With DFT (PBE), we obtain for SrBaHf2O6 in P4/mmm ((110) biaxial strain, ε = +1.6%) an out-of-plane strain normal to (110) of -1.033 %.
With PBE+rVV10L, we obtain for hexagonal close-packed Ge a mean atomic volume of 19.2 Å³/atom. In experiments on Ge (Fd-3m), the volume is 22.64 Å³/atom (298 K, diffraction).